First-principles data

tetragonal MnRu3 (P4/mmm, no. 123), constrained to the MnNi3 lattice by DFT-PBEsol => net spin moment 0.0 μ_B/atom
cubic BaLaFe2O6 (Fm-3m, no. 225) by DFT (r2SCAN) => net spin moment 0.8 μ_B/atom
alpha-Co (P63/mmc, no. 194) by DFT-PBEsol => net spin moment 1.6 μ_B/atom [observed: saturation moment per atom 1.7 μB (bulk)]
monoclinic MnZnBr4 (P2/m, no. 10) by DFT (LDA) => net spin moment 0.8 μ_B/atom
trigonal CrSe2 (P-3m1, no. 164), +3% strain along [11-20], no Poisson relaxation by rVV10 => net spin moment 0.8 μ_B/atom
tetragonal Sr2ZrRuO6 (I4/m, no. 87), +0.8% uniaxial deformation along [001] by DFT-PBEsol => net spin moment 0.2 μ_B/atom
GeMoTe3, two-dimensional crystal by DFT (r2SCAN) => net spin moment 0.6 μ_B/atom
orthorhombic FeRhPtAl (Pmmm, no. 47), at 3 GPa by r2SCAN+rVV10 => net spin moment 1.0 μ_B/atom
FeNi2O3 (P-3m1) by DFT-PBE (remark: doubtful) => net spin moment 1.3 μ_B/atom
rhombohedral NiPSe3 (R3, no. 146), +0.75% isotropic strain within the (0001) plane by TASK => net spin moment 0.0 μ_B/atom
hexagonal CoAg (P-6m2, no. 187) by WC => net spin moment 0.9 μ_B/atom
molysite (FeCl3) by DFT (r2SCAN) => net spin moment 0.0 μ_B/atom
orthorhombic Mn2IrCu (Pmmm, no. 47), +2.4% strain along [100], no Poisson relaxation by DFT-PBE => net spin moment 0.0 μ_B/atom
β-MnO2, -0.5% isotropic strain within the (100) plane by DFT-PBEsol => net spin moment 0.0 μ_B/atom
V2S3Se, two-dimensional crystal, constrained to the Mo2S3Se lattice by DFT (LDA) => net spin moment 0.1 μ_B/atom
Y4CoO7 (P-1) by PBE+U => net spin moment 0.0 μ_B/atom
rhombohedral InAsNi2O6 (R3, no. 146), constrained to the InSbNi2O6 lattice by DFT-PBEsol => net spin moment 0.0 μ_B/atom
orthorhombic TiOHCl (Pmm2, no. 25), +1.6% isotropic strain within the (001) plane by DFT-PBE => net spin moment 0.3 μ_B/atom
BaSrCr2O6 (P63/mmc) by PBE+U => net spin moment 0.0 μ_B/atom
orthorhombic Fe3Si3P (Pnma, no. 62) by DFT-PBE => net spin moment 0.2 μ_B/atom
cubic PdFe (Pm-3m, no. 221) by DFT-PBEsol (remark: not the ground state) => net spin moment 1.7 μ_B/atom [observed: Fe0.5Pd0.5 (alloy, Fm-3m): saturation moment per atom 1.604 μB]
tetragonal TiTaO4 (P-421m, no. 113), -1.5% isotropic strain within the (001) plane by DFT (r2SCAN) => net spin moment 0.2 μ_B/atom
Mn4AuZn3 (P4/mmm), +1% uniaxial strain along [100] by DFT-PBE => net spin moment 1.7 μ_B/atom
monoclinic CsFe4O5F (C2/m, no. 12) by PBE+U => net spin moment 0.0 μ_B/atom
Co2FeAl (Fm-3m) by vdW-DF-cx => net spin moment 1.2 μ_B/atom [observed: saturation moment per atom 1.317 μB]
tetragonal Fe2PtNi (I4/mmm, no. 139) by DFT (r2SCAN) => net spin moment 1.7 μ_B/atom
orthorhombic Nb2WCrN4 (Pmm2, no. 25) by LAK => net spin moment 0.2 μ_B/atom
hexagonal Mn2InCrO5 (P63/mmc, no. 194) by PBE+U => net spin moment 1.4 μ_B/atom
cubic perovskite SrCoO3 (Pm-3m, no. 221), -2% isotropic strain within the (001) plane by DFT-PBEsol => net spin moment 0.5 μ_B/atom [observed: unstrained SrCoO3 (cubic perovskite, Pm-3m): saturation moment per atom 0.5 μB]
tetragonal Ti2CoCu (P4/mmm, no. 123), -1% isotropic strain within the (100) plane by DFT-PBEsol => net spin moment 0.1 μ_B/atom
tetragonal Lu2MnO4 (P4/ncc, no. 130) by DFT (r2SCAN) => net spin moment 0.0 μ_B/atom
orthorhombic Nd2CoO4 (Fmmm, no. 69) by DFT (r2SCAN) (remark: not the ground state) => net spin moment 0.0 μ_B/atom